Calculated properties

* Al2FeLa3O9 (space group #123): PET-OMat-S (machine-learned potential) V/N 11 Å³/atom
* In4Se3S (space group P3m1), +0.5% uniaxial strain along [1-100]: PBE+D3(BJ) hole effective mass (harmonic mean over directions) 0.129 m_e, E_strain 0.063 meV atom⁻¹, σ_uniaxial (tensile > 0) 0.277 GPa
* B4 zinc(II) oxide, uniaxial strain ε = -0.75% along [11-20]: Tersoff (force field) lowest q = 0 optical phonon frequency ν_opt (minus sign if imaginary) 104.0 1/cm
* CdMg3S2Se2 (space group Cmm2), -0.75% biaxial strain in the (001) plane: PBE E_strain 0.451 meV atom⁻¹, direction-averaged in-plane stress σip (positive for tension) -0.374 GPa
* AgCuN (space group #194), starting from the P63/mmc structure: PBEsol electronic DOS in a window of about ±0.2 eV centered on the Fermi energy 0.614 states/eV per atom
* willemite-II silicon nitride: PBEsol (remark: doubtful: it includes the strain energy of another functional's geometry) ΔEf -1.1 eV/atom; vs measured: Si3N4 (P63): formation enthalpy -828 kJ/mol, or -1.226 eV/atom (powder, 298.15 K, fluorine combustion calorimetry)
* Li3Al2Bi2 (space group C2/m): LAK electronic DOS in a window of about ±0.2 eV centered on the Fermi energy 0.222 states/eV per atom
* La2YAlO6 (space group R-3): LDA (remark: without LO-TO splitting) ω_max(Γ) 701 1/cm